DFT results

## thortveitite-type lutetium pyrosilicate
PBEsol results
full-QHA α$_{V}$/3 at 300 K (PBEsol): 2.0 ppm/°C
fraction of the positive contribution to thermal expansion canceled by modes with negative Grüneisen parameters at 300 K (PBEsol): 40 %
measured: linear thermal expansion coefficient = 5.4 10⁻⁶/K (polycrystal, 295 to 1523 K, dilatometry up to 1250 °C)

## TbReCo [Imma]
PBEsol results
full-QHA α$_{V}$/3 at 300 K (PBEsol): 7.1 ppm/°C
fraction of the positive contribution to thermal expansion canceled by modes with negative Grüneisen parameters at 300 K (PBEsol): 0.00 %

## cobalt monoboride [Pnma]
PBEsol results
full-QHA α$_{V}$/3 at 300 K (PBEsol): 7.5 ppm/°C
fraction of the positive contribution to thermal expansion canceled by modes with negative Grüneisen parameters at 300 K (PBEsol): 0.00 %

## Al$_{2}$MnNi [P4/mmm]
PBEsol results
full-QHA α$_{V}$/3 at 300 K (PBEsol): 10.9 ppm/°C
fraction of the positive contribution to thermal expansion canceled by modes with negative Grüneisen parameters at 300 K (PBEsol): 0.00 %